Simulation summary

- Mn5Co3B32 (space group P2/m), pH: 0: a Pourbaix diagram (r²SCAN, with tabulated energies of ions and oxides) thermodynamic driving force for aqueous decomposition at pH 0 and a potential of 0.3 V 3.52 eV per atom, fraction of non-O, non-H atoms dissolved or released as gas at pH 0 and 0.3 V 100 %, PBR based on oxygen-containing solid products (pH 0, 0.3 V) 0.0